Calculated properties

When a substitutional Cr impurity at the Y site (CrY) in M-yttrium tantalate (1 in 4) is calculated with DD-r²SCANH, the calculated widest gap near the Fermi level is 5.123 eV, the calculated gap between filled and empty levels is 5.123 eV, the net spin moment of the cell is 3 μB and the largest spin moment on one atom is 2.900 μB. In the lab, undoped YTaO4 (C2/c) shows an optical gap of 5.0 eV (single crystal, absorption edge from Tauc plots of polarized transmittance).